wurtzite GaAs; PBE (remark: without LO-TO splitting); highest-frequency Γ mode without LO–TO splitting: 258 cm-1 [experimental value: GaAs (P63mc): highest zone-centre phonon 267 cm⁻¹ (nanostructure, Raman scattering at room temperature)]
Sc6GaTe2 (P-62m); PBEsol; elastic modulus C33: 111.2 GPa; elastic modulus C44: 58.16 GPa; Hill-averaged Poisson ratio: 0.248; polycrystalline P-wave velocity: 5.240 km/s; transverse acoustic velocity v_T in polycrystalline form: 3.031 km/s; Debye temperature (elastic): 359.1 K
MoAl2 (Fm-3m, no. 225); SevenNet-l3i5 (machine-learned potential); lowest Γ-point phonon frequency excluding acoustic modes (imaginary reported as negative): 198.4 cm-1
LaCuSn (P63/mmc, no. 194); PBEsol (remark: doubtful); mean density of states in a window of roughly ±0.2 eV centred on E_F: 0.280 states/eV per atom
GeBi2Te4, nanosheet, +2% uniaxial strain along a shortest lattice vector; PET-OMAD-S (machine-learned potential); strain energy: 1.422 meV per atom; in-plane uniaxial stress (+ tensile, − compressive): 1.004 N/m
In4GaAs3Sb2 (Cm); PBEsol; formation energy per atom: -0.14 eV per atom
Pb2ZrTiO6 (P4mm); GW (G0W0@PBE); computed lowest direct band-gap energy E_dir: 3.272 eV
MoReS2Te2 (Imm2), -1.2% biaxial strain in the (001) plane; PET-OMAD-S (machine-learned potential); volume: 21.1 A^3/atom